DFT results

Calculations on hexagonal diamond (C) (+2% biaxial strain parallel to (0001)) with rSCAN yield an atomic volume of 5.8 Å³ per atom. In experiments on unstrained C (P63/mmc), the volume is 5.66 Å³/atom (diffraction).

Calculations on ordered MnTe<sub>0.75</sub>Se<sub>0.25</sub> [Pm-3m] with DFT-PBEsol (remark: not the ground state) yield an atomic volume of 21.2 Å³ per atom.

Calculations on ordered Sn<sub>0.75</sub>Si<sub>0.25</sub>O<sub>2</sub> [Pmmm] (+2% biaxial strain parallel to (010)) with PET-OMat-S (machine-learned potential) yield an atomic volume of 11.9 Å³ per atom.

Calculations on LaPd<sub>2</sub>Ge<sub>2</sub> (lanthanum palladium germanide) [I4/mmm] (+1% uniaxial strain parallel to [100]) with DFT-r2SCAN yield an atomic volume of 19.5 Å³ per atom.

Calculations on Mn<sub>3</sub>Rh<sub>6</sub>Pt<sub>3</sub>B<sub>5</sub> (manganese rhodium platinum boride) [P-62m] with DFT-PBE yield an atomic volume of 12.3 Å³ per atom.

Calculations on In<sub>6</sub>Se<sub>7</sub> (indium selenide) [P2<sub>1</sub>/m] (at 1 GPa) with PET-OMat-S (machine-learned potential) yield an atomic volume of 26.3 Å³ per atom. Experiment gives In6Se7 (P21) at ambient pressure a volume of 25.55 Å³/atom (diffraction).

With RPBE, we obtain for cubic SrZrO<sub>3</sub> [Pm-3m] (at 5 GPa) an atomic volume of 14.4 Å³ per atom. Experiment gives SrZrO3 (Pnma) at ambient pressure a volume of 13.79 Å³/atom (diffraction).

Calculations on ordered GaP<sub>0.25</sub>Sb<sub>0.75</sub> [P-4m2] with DFT-r2SCAN yield an atomic volume of 26.6 Å³ per atom.

With DFT (LDA), we obtain for FeCoC2O6 [R-3] (-0.8% biaxial strain in the (0001) plane) an atomic volume of 8.7 Å³ per atom.

Calculations on Mn2Co2N [Cmmm] with PET-OMat-S (machine-learned potential) yield an atomic volume of 10.2 Å³ per atom.

With DFT-PBEsol, we obtain for SrTiO<sub>3</sub> (strontium titanium oxide) [Amm2] an atomic volume of 11.8 Å³ per atom. Measurements on SrTiO3 (Pm-3m) find a volume of 11.91 Å³/atom (diffraction).

With MACE-MPA-0+D3(BJ) (machine-learned potential), we obtain for Sc3In2AlN6 [C2/m] (-1.6% biaxial strain in the (001) plane) an atomic volume of 11.0 Å³ per atom.

With PET-OMAD-S (machine-learned potential), we obtain for WO<sub>3</sub> (tungsten oxide) [P-42<sub>1</sub>m] (+0.75% biaxial strain parallel to (001)) an atomic volume of 14.0 Å³ per atom. In experiments on unstrained WO3 (P21/c), the volume is 13.24 Å³/atom (diffraction).

With DFT-PBE, we obtain for the Ag-Pd-Au-Sn compound AgPd<sub>6</sub>AuSn<sub>4</sub> [P-3m1] (at 1.5 GPa) an atomic volume of 17.6 Å³ per atom.

Calculations on Bi<sub>4</sub>Sb<sub>2</sub>STe<sub>8</sub> [C2/m] with r2SCAN+rVV10 yield an atomic volume of 33.3 Å³ per atom.

With SevenNet-l3i5+D3(BJ) (machine-learned potential), we obtain for rock salt BaS an atomic volume of 32.6 Å³ per atom. In the lab, BaS (Fm-3m) shows a volume of 32.58 Å³/atom (diffraction).

Calculations on 2H-AgGaO2 [P63/mmc] with PBE+D3 yield an atomic volume of 12.4 Å³ per atom. As measured, AgGaO2 (Pna21) has a volume of 13.59 Å³/atom (293 K, diffraction).

With GFN1-xTB (tight binding), we obtain for ordered In<sub>0.375</sub>Ga<sub>0.375</sub>Al<sub>0.25</sub>N [Cm] (-1.5% biaxial strain parallel to (100)) an atomic volume of 14.1 Å³ per atom.

Calculations on L11 PtCu with DFT-PBE yield an atomic volume of 14.0 Å³ per atom.

With rigid-ion Morse (force field), we obtain for TiGeO<sub>4</sub> [P-42<sub>1</sub>m] (-1.5% biaxial strain parallel to (001)) an atomic volume of 9.7 Å³ per atom.

Calculations on ordered Ga<sub>0.5</sub>In<sub>0.5</sub>P<sub>0.5</sub>Sb<sub>0.5</sub> [Pmm2] (-2% biaxial strain parallel to (001)) with PET-OMAD-S (machine-learned potential) yield an atomic volume of 26.3 Å³ per atom.

Calculations on NaInBr<sub>4</sub> (sodium indium bromide) [P3m1] with DFT (LDA) yield an atomic volume of 25.7 Å³ per atom. Measurements on NaInBr4 (P212121) find a volume of 32.80 Å³/atom (diffraction).

Calculations on Li<sub>2</sub>O (lithium oxide) [Pn-3m] with SevenNet-l3i5 (machine-learned potential) yield an atomic volume of 12.4 Å³ per atom. Measurements on Li2O (Fm-3m) find a volume of 8.23 Å³/atom (diffraction).

With DFT-PBE, we obtain for InGa3As2Sb2 [Pm] an atomic volume of 28.5 Å³ per atom.